Computed values

Within DFT-PBEsol, delafossite YCuO2 (R-3m, no. 166) (uniaxial strain ε = +0.5% along [0001]) (remark: without LO-TO splitting) is found to have a maximum zone-center phonon frequency (no LO-TO splitting) of 669 cm^-1.
Within PBE+D3, wurtzite AlN (P63mc) (remark: without LO-TO splitting) is found to have a maximum zone-center phonon frequency (no LO-TO splitting) of 721 cm^-1. When AlN (F-43m) is measured, the highest zone-centre phonon is 646 cm⁻¹ (film, infrared spectroscopic ellipsometry).
Within PET-OMat-S (machine-learned potential), ordered In0.5Al0.5P0.5As0.5 (R3m, no. 160) (remark: without LO-TO splitting) is found to have a maximum zone-center phonon frequency (no LO-TO splitting) of 362 cm^-1.
γ-GaSe (R3m) was studied in DFT (LDA) (remark: without LO-TO splitting), where its maximum zone-center phonon frequency (no LO-TO splitting) equals 317 cm^-1. Measurements on it find a highest zone-centre phonon of 307.4 cm⁻¹ (γ, single crystal, 298 K, A1 mode, Raman scattering).
KZn4PO3 (P-6m2, no. 187) was studied in MACE-MPA-0 (machine-learned potential) (remark: without LO-TO splitting), where its maximum zone-center phonon frequency (no LO-TO splitting) equals 543 cm^-1.
A two-dimensional crystal of GeSe (biaxial in-plane strain ε = -2%) was studied in PW91 (remark: without LO-TO splitting), where its maximum zone-center phonon frequency (no LO-TO splitting) equals 221 cm^-1.
Within PET-OMat-S (machine-learned potential), NbTi (Pm-3m, no. 221) (remark: without LO-TO splitting) is found to have a maximum zone-center phonon frequency (no LO-TO splitting) of 210 cm^-1.
CdFeO2 (P4/mmm, no. 123) was studied in PET-OMat-S (machine-learned potential) (remark: without LO-TO splitting), where its maximum zone-center phonon frequency (no LO-TO splitting) equals 447 cm^-1.
Within r2SCAN+SOC, a two-dimensional crystal of SnTe2 (remark: without LO-TO splitting) is found to have a maximum zone-center phonon frequency (no LO-TO splitting) of 196 cm^-1.
Within DFT-PBE, zinc-blende AlAs (external pressure of 6 GPa) (remark: without LO-TO splitting) is found to have a maximum zone-center phonon frequency (no LO-TO splitting) of 377 cm^-1. Experiment gives AlAs (zinc blende, F-43m) at ambient pressure a highest zone-centre phonon of 363 cm⁻¹ (Raman).
Within SevenNet-0 (machine-learned potential), CoIrTi2CuAl5 (Pm, no. 6) (remark: without LO-TO splitting) is found to have a maximum zone-center phonon frequency (no LO-TO splitting) of 368 cm^-1.
hcp Cd was studied in DFT-PBEsol (remark: without LO-TO splitting), where its maximum zone-center phonon frequency (no LO-TO splitting) equals 97 cm^-1.